Simulation summary

Crystal  Space group  System  expt.  Functional  Remark  Result
ordered Cd₀.₅Zn₀.₅  Pm3̄m  -  -  GGA-PBEsol  -  volume 17.9 Å³/atom
wurtzite AlN  -  neutral nitrogen vacancy defect (Vac_{N}), supercell size: 36 atoms  -  GGA-PBEsol  doubtful: the moment doesn't fit the electron count, so bands are partly filled on this k-mesh  total spin moment per cell 0.675 Bohr magnetons; maximum local spin moment 0.032 Bohr magnetons
SnZnCu₂S₄  I4̄  neutral zinc vacancy defect (Vac_{Zn}), supercell size: 32 atoms  -  GGA-PBEsol  doubtful: the moment doesn't fit the electron count, so bands are partly filled on this k-mesh  total spin moment per cell 0.505 Bohr magnetons; maximum local spin moment 0.040 Bohr magnetons
Al₃InZn₂O₈  P1  neutral aluminum vacancy defect (Vac_{Al}) (site 3 of 3), supercell size: 28 atoms  -  GGA-PBEsol  -  mean radial displacement of the defect's first coordination shell (positive outward) 0.147 Å; maximum host-atom displacement Δr_max 0.324 Å
AuLiS  Fddd  neutral interstitial lithium (Liᵢ), supercell size: 24 atoms  -  GGA-PBE  -  maximum host-atom displacement Δr_max 0.409 Å
YGe₂SbTe₅  P3m1  lead incorporated on the antimony sublattice (Pb_{Sb}), 1 of 4 replaced  -  rev-vdW-DF2  doubtful  substitution energy E_sub -0.19 eV
TiO2(B)  C2/m  (001) surface, 12.5 Å film  TiO2 (rutile, P42/mnm): mean surface energy 2.2 J/m² (surface enthalpy)  SevenNet-l3i5 (machine-learned potential)  -  surface energy 0.43 J m⁻²
spodumene (AlLiSi₂O₆)  -  -  volume 9.71 Å³/atom (54 K, diffraction)  GGA-PBEsol  -  volume 9.8 Å³/atom
beta-Si3N4  P63/m  neutral Si vacancy, 28-atom cell, N-rich  -  GGA-PBE  doubtful  formation energy 8.72 eV
Pt₃Zr₂S₂Se₈  P3̄m1  phosphorus incorporated on the sulfur sublattice (P_{S}), 1 of 6 replaced  -  PBE+D3(BJ)  -  electronic DOS in a window of about ±0.4 eV centered on the Fermi energy 0.194 states/eV per atom
B1 MgO(110) surface  -  slab thickness = 9.0 Å  MgO (Fm-3m): mean surface energy 1 J/m² (298 K, in vacuum or inert gas)  PBEsol+D3(BJ)  doubtful: it includes the strain energy of another functional's geometry  surface energy 2.82 J m⁻²
wurtzite GaN(101̄0) surface  -  slab thickness = 11.0 Å  GaN (P63mc): ionisation energy 7.5 eV (p-type; sum of electron affinity and band gap)  HSE06@PBE  -  valence band maximum below the vacuum level 6.50 eV
Pb₃Y(111) surface  Pm3̄m  slab thickness = 11.3 Å  -  GGA-PBE  -  average distance from each atom to its closest neighbor 3.272 Å; slab thickness d between the centres of the outermost atoms 8.651 Å; closest atom–atom distance 3.199 Å
ordered CdS₀.₅Se₀.₅(112̄0) surface  R3m  slab thickness = 8.4 Å  -  GGA-PBEsol  -  average distance from each atom to its closest neighbor 2.509 Å; slab thickness d between the centres of the outermost atoms 6.980 Å; closest atom–atom distance 2.464 Å
ZrSeS₂  Pm  -  -  HSE06@PBE  -  calculated bandgap 1.71 eV
Sn2GeSi  R3m  (11-20) surface, 4.3 Å film, hydrogen-capped  -  GGA-PBE  -  calculated bandgap 1.63 eV
In₂CS(112̄0) surface  R3m  slab thickness = 5.8 Å  -  r2SCAN meta-GGA  -  valence band maximum below the vacuum level 4.85 eV
Sn₄Si₃GeO₁₆  Pmm2  -  -  DFT-LDA  -  orientationally averaged effective hole mass (harmonic average) 1.443 m_e
Ti  Fm-3m  (001) surface, 12.3 Å film  -  GGA-PBE  -  average distance from each atom to its closest neighbor 2.823 Å; slab thickness d between the centres of the outermost atoms 10.07 Å; closest atom–atom distance 2.784 Å
orthorhombic GeS  -  -  smallest direct gap 1.7 eV (single crystal, 20 K, photoreflectance)  DFT-LDA  -  calculated smallest direct gap 1.041 eV
SnSi11  P3m1  P substituting for Si (site 7 of 11), 1 in 44  -  GGA-PBEsol  doubtful  total spin moment per cell 0.475 Bohr magnetons; maximum local spin moment 0.057 Bohr magnetons
beta-ZrSi  Cmcm  (010) surface, 14.8 Å film  -  GGA-PBEsol  -  electronic DOS in a window of about ±0.2 eV centered on the Fermi energy 0.713 states/eV per atom
ZrNbCN  R3m  (11-20) surface, 4.8 Å film  -  GGA-PBEsol  -  vacuum work function 3.58 eV
Si2CGe  Pmn21  (100) surface, 6.8 Å film  -  GGA-PBEsol  -  valence band maximum below the vacuum level 4.90 eV